DFT results

According to vdW-DF-cx, Li4Ga4SSe7 (P3m1) (using the In4Ga4SSe7 cell parameters) (remark: doubtful: the gap is so narrow that the bands may be crossed or inverted) has a computed electronic band gap of 0.0 eV.

In experiments on Mg0.2Zn0.8O (wurtzite, P63mc), the band gap is 3.58 eV (film, 300 K, UV-Vis transmittance and reflectance). According to PBE, magnesium zinc oxide (MgZn4O5) (R3m) (under biaxial strain of -2.25% in the (0001) plane, other dimensions fixed) has a computed electronic band gap of 1.0 eV.

According to PBE0@PBE, SnGeSi2O8 (Pmmm) (+3% equibiaxial strain in (001)) has a computed electronic band gap of 3.9 eV.

When unstrained TiO2 (anatase, I41/amd) is measured, the band gap is 3.3 eV. At the GW (G0W0 from PBE) level, titanium oxide (TiO2) (P3221) (+2.4% equibiaxial strain in (11-20)) shows a computed electronic band gap of 5.5 eV.

At the PBEsol level, DyPt2Si2 (P4/nmm) shows a computed electronic band gap of 0.0 eV.

At the PBE level, In4Ga2As3Sb3 (C2) (+2.4% strain along the [001] axis, no transverse cell relaxation) shows a computed electronic band gap of 0.0 eV.

According to HSE06@PBE, GeSi3O8 (Cmmm) (+1% biaxial strain in the (001) plane) has a computed electronic band gap of 5.8 eV.

According to HSE06@PBE, NaAsSSe (R3m) has a computed electronic band gap of 1.6 eV.

According to r2SCAN, GaAlAsBi (I212121) (+1% equibiaxial strain in (001)) (remark: doubtful: the gap is so narrow that the bands may be crossed or inverted) has a computed electronic band gap of 0.1 eV.

According to PBE, hafnium vanadium tantalum nitride (HfV2TaN4) (P3m1) (using the HfTi2TaN4 cell parameters) has a computed electronic band gap of 0.0 eV.

As measured, ZnSe0.5Te0.5 (alloy, F-43m) has a band gap of 2.3 eV. According to B3LYP, Zn2SeTe (R3m) has a computed electronic band gap of 1.7 eV.

According to HSE06@PBE, mercury zinc sulfide (HgZnS2) (P3m1) has a computed electronic band gap of 1.2 eV.